{"compound": "yttrium vanadium boride (YVB4)", "space_group": "Pbam", "method": "GGA-PBE", "largest spin moment on one atom [μB]": 0.000}
{"compound": "SnSi2Ge3", "space_group": "Imm2", "system": "+0.5% [001] uniaxial strain", "method": "GGA-PBEsol", "energy relative to the unstrained cell [meV/atom]": 0.151, "uniaxial stress, positive in tension [GPa]": 0.452}
{"compound": "HfTi3S8", "space_group": "P4/mmm", "system": "at 5 GPa", "method": "GGA-PBEsol", "calculated band gap [eV]": 0.00}
{"compound": "CrSnO4", "space_group": "Cmmm", "method": "BLYP", "largest spin moment on one atom [μB]": 1.975}
{"compound": "HfZrNb2O8", "space_group": "Pm", "system": "+1.5% uniaxial strain along [001], other dimensions held", "method": "GGA-PBEsol", "energy relative to the unstrained cell [meV/atom]": 1.678, "uniaxial stress, positive in tension [GPa]": 3.789}
{"compound": "AlB2N3", "space_group": "C2/m", "system": "at 0.5 GPa", "method": "rev-vdW-DF2", "volume [Å³/atom]": 10.2}
{"compound": "rutile HfO2", "experimental value": "HfO2 (monoclinic, P21/c): formation enthalpy = -1113 kJ/mol, or -3.845 eV/atom (298 K)", "method": "GGA-PBEsol", "energy of formation [eV/atom]": -3.63}
{"compound": "lead titanium ruthenium oxide (Pb2TiRuO6)", "space_group": "P4/mmm", "method": "MACE-MPA-0 (machine-learned potential)", "elastic constant C44 [GPa]": 66.90, "Poisson's ratio (Hill average)": 0.332, "longitudinal speed of sound in a polycrystal [km/s]": 5.548, "transverse speed of sound in a polycrystal [km/s]": 2.780, "elastic Debye temperature [K]": 398.4}
{"compound": "TiC2O6", "space_group": "C2", "method": "MS2", "remark": "doubtful: it includes the strain energy of another functional's geometry", "energy of formation [eV/atom]": -1.65}
{"compound": "lanthanum iron oxide (LaFeO3)", "space_group": "R3m", "experimental value": "LaFeO3 (Pnma): formation enthalpy = -1374 kJ/mol (298 K)", "method": "vdW-DF-C09", "remark": "doubtful: it includes the strain energy of another functional's geometry", "energy of formation [eV/atom]": -2.62}
{"compound": "CrSBr", "space_group": "Pmmn", "method": "DFT-LDA", "volume [Å³/atom]": 20.9}
{"compound": "barium hafnium tin oxide (Ba3HfSn2O9)", "space_group": "Pmmm", "system": "at the lattice parameters of Ba3HfTi2O9", "method": "r²SCAN", "remark": "doubtful", "hole mass (harmonic mean over directions) [m_e]": 1.566}